Simulation summary

Q: What does HSE give for Bi3As3Te4Se2 [P3m1] (remark: doubtful: the step to a band edge, which was taken from another method's bands, may not hold here)?
A: The theoretical band gap is 0.30 eV.

Q: What does GGA-PBEsol give for orthorhombic Al₂B₂N₃Sb [Amm2] (pressure: 6 GPa)?
A: The density of states within about 0.2 eV of the Fermi level is 0.162 states/eV per atom.

Task: estimate the SCAN result for Zn2AgAl [F-43m].
Answer: density of states within about 0.2 eV of the Fermi level 0.345 states/eV per atom and mean Fermi velocity 11.70 10⁵ m/s

Q: What does GGA-PBE give for rhombohedral LuAl₃O₆ [R-3]?
A: The density is 5.955 g/cm³, the mean distance to the nearest neighbour is 1.914 Å, the lattice constant a is 5.001 Å, the lattice constant c is 27.18 Å and the mean distance from the Lu site to its 6 nearest neighbours is 2.167 Å.

Q: What does r²SCAN give for tetragonal WGeSi [I4mm] (pressure: 3 GPa)?
A: The theoretical band gap is 0.00 eV.

Task: estimate the GGA-PBE result for beta-silicon carbide.
Answer: Poisson's ratio (Hill average) 0.163, Vickers hardness (empirical estimate) 27.89 GPa, longitudinal speed of sound in a polycrystal 12.07 km/s, transverse speed of sound in a polycrystal 7.657 km/s and elastic Debye temperature 1143 K
When it is measured, the Poisson's ratio is 0.16 (beta, ceramic, sintered, about 93% dense), the microindentation hardness is 25.5 GPa (β), the longitudinal speed of sound is 11.2 km/s (cubic) and the Debye temperature is 1200 K (3C, 300 K). When SiC (phase not stated) is measured, the transverse speed of sound is 7.27 km/s (approximate).

Task: estimate the GGA-PBEsol result for RhNi4 [R-3m].
Answer: density of states within about 0.2 eV of the Fermi level 1.583 states/eV per atom, spin polarisation near the Fermi level -61.56 % and largest spin moment on one atom 0.805 μB

Q: What does MACE-MPA-0 (machine-learned potential) give for cubic barium fluoride [Fm-3m] ((110) plane strained biaxially by -3%)?
A: The volume is 20.2 Å³/atom.
Experimentally, unstrained BaF2 (Fm-3m) has a volume of 19.86 Å³/atom (diffraction).

Task: estimate the HSE06@PBE result for Cd3In2SiO8 [Cm].
Answer: theoretical band gap 1.56 eV

Q: What does r²SCAN give for trigonal gadolinium oxide [P-3m1] (in the unit cell of La₂O₃)?
A: The largest spin moment on one atom is 6.761 μB.

Task: estimate the GFN1-xTB (tight binding) result for Ga3YN4 [P-43m] (on the lattice of Ga3InN4).
Answer: longitudinal speed of sound in a polycrystal 4.013 km/s, transverse speed of sound in a polycrystal 2.399 km/s and elastic Debye temperature 329.5 K

Task: estimate the GGA-PBE result for FeCo2NiB4 [Pm] (at 8 GPa).
Answer: theoretical band gap 0.00 eV